Pb2VO2(SeO3)2Cl [P21, monoclinic]
functional: optB88-vdW
lattice parameter along the a axis: 8.367 angstrom
length of lattice vector b: 5.335 angstrom
unit-cell edge length c: 10.704 angstrom
β angle: 111.46 °
observed: a = 8.333, b = 5.317, c = 10.71 Å (single crystal, 293 K, single-crystal X-ray diffraction, on the paper's own axes)

copper chromium oxide (CuCrO2) [R-3m, rhombohedral]
functional: HSE06+D3
lattice parameter along the a axis: 2.944 angstrom
unit-cell edge length c: 17.017 angstrom
observed: a = 2.973, c = 17.1 Å (diffraction)

Li2TiGeO5 [P4/nmm, tetragonal]
functional: revPBE
lattice parameter along the a axis: 6.685 angstrom
unit-cell edge length c: 4.640 angstrom
observed: a = 6.611, c = 4.437 Å (X-ray powder diffraction)

CrB-type ScSi [Cmcm, orthorhombic]
functional: rVV10
lattice parameter along the a axis: 4.000 angstrom
length of lattice vector b: 9.907 angstrom
unit-cell edge length c: 3.674 angstrom
observed: a = 3.988, b = 9.882, c = 3.659 Å (powder, experimental cell quoted from ICSD 42946, on the paper's own axes)

LaB4 [P4/mbm]
functional: r²SCAN+rVV10
lattice parameter along the a axis: 7.311 angstrom
unit-cell edge length c: 4.181 angstrom
observed: a = 7.325, c = 4.181 Å (UB4 type, single crystal, 293 K, X-ray diffraction)

β-Ti3Au
functional: optB86b-vdW
lattice parameter along the a axis: 5.066 angstrom
observed: a = 5.096 Å (A15, X-ray diffraction)

tetragonal perovskite BaTiO3
functional: PBE+D3
lattice parameter along the a axis: 3.973 angstrom
unit-cell edge length c: 4.094 angstrom
observed: a = 4.01 Å

antiferroelectric orthorhombic PbHfO3
functional: r²SCAN0
lattice parameter along the a axis: 5.853 angstrom
length of lattice vector b: 11.697 angstrom
unit-cell edge length c: 8.156 angstrom
observed: a = 5.858, b = 11.722, c = 8.225 Å (diffraction, on the paper's own axes)

filled skutterudite PrRu4P12
functional: BEEF-vdW
lattice parameter along the a axis: 8.114 angstrom
observed: a = 8.052 Å (filled skutterudite)

cesium hafnium fluoride (Cs2HfF6) [P-3m1, trigonal]
functional: optB88-vdW
lattice parameter along the a axis: 6.375 angstrom
unit-cell edge length c: 4.959 angstrom
observed: a = 6.39, c = 5 Å (diffraction)

tetragonal ZnF2
functional: HSE06+D3
lattice parameter along the a axis: 4.702 angstrom
unit-cell edge length c: 3.135 angstrom
observed: a = 4.72, c = 3.14 Å (rutile)

SmScO3 [Pnma]
functional: r²SCAN+D4
lattice parameter along the a axis: 5.760 angstrom
length of lattice vector b: 7.946 angstrom
unit-cell edge length c: 5.501 angstrom
observed: a = 5.762, b = 7.967, c = 5.534 Å (diffraction, on the paper's own axes)

Ba(N3)2 [P21/m, monoclinic]
functional: r²SCAN+D4
lattice parameter along the a axis: 5.437 angstrom
length of lattice vector b: 4.368 angstrom
unit-cell edge length c: 9.599 angstrom
β angle: 99.33 °
observed: a = 5.448, b = 4.399, c = 9.613 Å (single crystal, single-crystal X-ray diffraction, on the paper's own axes)

HgSO4 [Pmn21, orthorhombic]
functional: revPBE
remark: it relaxed far from the starting structure
lattice parameter along the a axis: 6.409 angstrom
length of lattice vector b: 6.157 angstrom
unit-cell edge length c: 5.647 angstrom
observed: a = 6.572, b = 4.778, c = 4.812 Å (diffraction, on the paper's own axes)

C15 ZrCo2
functional: r2SCAN meta-GGA
lattice parameter along the a axis: 6.951 angstrom
observed: a = 6.929 Å (C15)

CdSb-type ZnSb
functional: rev-vdW-DF2
lattice parameter along the a axis: 6.269 angstrom
length of lattice vector b: 7.764 angstrom
unit-cell edge length c: 8.149 angstrom
observed: a = 6.162 Å (orthorhombic ZnSb, single crystal, 9 K, single-crystal XRD, on the paper's own axes)

rock-salt ThC
functional: DFT (PBEsol)
lattice parameter along the a axis: 5.298 angstrom
observed: a = 5.34 Å (fcc)

cristobalite-type BPO4 [I-4, tetragonal]
functional: HSE06 hybrid DFT
lattice parameter along the a axis: 4.393 angstrom
unit-cell edge length c: 6.658 angstrom
observed: a = 4.332, c = 6.64 Å (high-cristobalite type, X-ray diffraction)

Heusler Co2FeGe
functional: revPBE
lattice parameter along the a axis: 5.778 angstrom
observed: a = 5.738 Å

rubidium indium sulfide (RbInS2) [C2/c, monoclinic]
functional: HSEsol
lattice parameter along the a axis: 11.059 angstrom
length of lattice vector b: 11.058 angstrom
unit-cell edge length c: 15.526 angstrom
β angle: 100.30 °
observed: a = 11.065, b = 11.064, c = 15.58 Å (single crystal, 153 K, single-crystal X-ray diffraction, on the paper's own axes)

alpha-As2Te3 [C2/m, monoclinic]
functional: AM05
lattice parameter along the a axis: 14.471 angstrom
length of lattice vector b: 4.016 angstrom
unit-cell edge length c: 9.812 angstrom
β angle: 95.43 °
observed: a = 14.4 Å (300 K, on the paper's own axes)

CaB3O3(OH)5·4H2O [P21/c, monoclinic]
functional: MS2
lattice parameter along the a axis: 8.314 angstrom
length of lattice vector b: 12.173 angstrom
unit-cell edge length c: 10.637 angstrom
β angle: 113.48 °

filled skutterudite CaFe4Sb12
functional: DFT (PBEsol)
lattice parameter along the a axis: 9.063 angstrom
observed: a = 9.162 Å (filled skutterudite)

barium indium selenide (Ba2In2Se5) [Pbca, orthorhombic]
functional: revTPSS
lattice parameter along the a axis: 12.310 angstrom
length of lattice vector b: 13.711 angstrom
unit-cell edge length c: 13.209 angstrom
observed: a = 12.225, b = 13.657, c = 13.182 Å (diffraction, on the paper's own axes)